When ordered Ta₀.₂₅Nb₀.₇₅AsSe (C2, #5) (P = 2.5 GPa) is calculated with PBEsol, the volume is 18.0 Å³/atom.
When Ba₂Hf₂O₈Zr (C2/m, #12) is calculated with TASK (remark: doubtful), the hole mass (harmonic mean over directions) is 2.874 m_e.
We ran HSE06+D3 on ordered Ga₀.₆₂₅Al₀.₃₇₅Se₀.₈₇₅S₀.₁₂₅ (P3m1, #156) (P = 0.5 GPa) and found that its change in volume is -2.303 %.
When Ba2CaWO6 (I4/m) is measured, the band gap is 3.6 eV (powder, diffuse reflectance). When Ba2CaWO6 (C2/m) is calculated with PBEsol, the calculated smallest direct gap is 2.925 eV.
When As₂Ga₅N₃ (C2, #5) is calculated with HSE06, the onset of strong absorption (10 per μm) is 3.015 eV, the reflectance at 589 nm is 26.33 %, the refractive index at 589 nm is 3.096, the extinction coefficient at 589 nm is 0.183, the refractive index at 193 nm is 2.731 and the extinction coefficient at 193 nm is 2.146.
We ran optB88-vdW on cadmium oxide (CdO) (Fm3̄m, #225) (under uniaxial strain of -3% in the [001] direction) and found that its density of states within about 0.2 eV of the Fermi level is 0.176 states/eV per atom, its mean Fermi velocity is 2.213 10⁵ m/s, its energy relative to the unstrained cell is 5.749 meV/atom and its uniaxial stress, positive in tension is -4.630 GPa.
When N₄PScZn₂ (I4̄, #82) is calculated with RS-DDH, the calculated band gap is 3.52 eV.
We ran PBEsol on molybdenum diphosphide (MoP₂) (Cmc2₁, #36) (under uniaxial strain of +0.75% in the [100] direction) and found that its density of states within about 0.2 eV of the Fermi level is 0.170 states/eV per atom, its energy relative to the unstrained cell is 0.684 meV/atom and its uniaxial stress, positive in tension is 2.042 GPa.
We ran r2SCAN on Nb3Ta7 (C2/m) and found that its lattice constant a is 14.03 Å, its lattice constant b is 4.666 Å, its lattice constant c is 5.734 Å, its density is 14.20 g/cm³, its mean distance to the nearest neighbour is 2.849 Å and its β of the conventional cell is 105.7 °.
We ran r²SCAN-L on Hf₂Se₄Te₂Ti (C2/m, #12) and found that its density of states within about 0.2 eV of the Fermi level is 0.247 states/eV per atom.
We ran r²SCAN+D3(BJ) on MoNbReSe₈W (Pmm2, #25) (ε_biax = -0.75% in the (010) plane) and found that its longest distance from Se to its first shell of neighbours is 2.564 Å and its strain normal to the (010) plane is 0.190 %.
When RuW3Ni2Ag2Al8 (Fmmm) (on the lattice of RuW3Ni2Cu2Al8) is calculated with LDA, the density of states within about 0.4 eV of the Fermi level is 0.433 states/eV per atom.